First-principles data

Ta3HfC2 (P-3m1, trigonal) by r²SCAN -> K0 242 GPa
Os2TaSc (Fm-3m, cubic) by r²SCAN -> K0 249 GPa
Ir2KSb2 (I4/mmm, tetragonal) by r2SCAN+rVV10 -> K0 51 GPa
Hg8Sm3 (R-3m, rhombohedral) by r2SCAN+rVV10 -> K0 75 GPa
BaPd2Ga (Pmmn) by r2SCAN+rVV10 -> K0 60 GPa
wurtzite-derived zinc antimony nitride by r²SCAN -> K0 148 GPa
Ti4ON (Fdd2, orthorhombic) by r²SCAN -> K0 201 GPa
BiCa3O (Pm-3m, cubic) by r2SCAN+rVV10 -> K0 54 GPa
CoSb2-type rhodium diphosphide by r²SCAN -> K0 181 GPa
C14 Al2Hf by r2SCAN+rVV10 -> K0 130 GPa
NiAs-type manganese arsenide by r²SCAN -> K0 69 GPa [experimental value: bulk modulus 28.8 GPa (single crystal, Reuss value from compliances measured by Dörfler and Bärner)]
In6Cu6Ca (Immm, orthorhombic) by r²SCAN -> K0 90 GPa
6H-perovskite Ru2MgBa3O9 by r²SCAN -> K0 118 GPa
Cu2GaAlTe4 (I-4) by r²SCAN -> K0 55 GPa
CrFeTeO6 (P42nm, tetragonal) by r²SCAN -> K0 211 GPa
bismuth tellurochloride (P63mc, hexagonal) by r2SCAN+rVV10 -> K0 23 GPa [experimental value: bulk modulus 29 GPa (hexagonal layered low-pressure phase, high-pressure powder XRD)]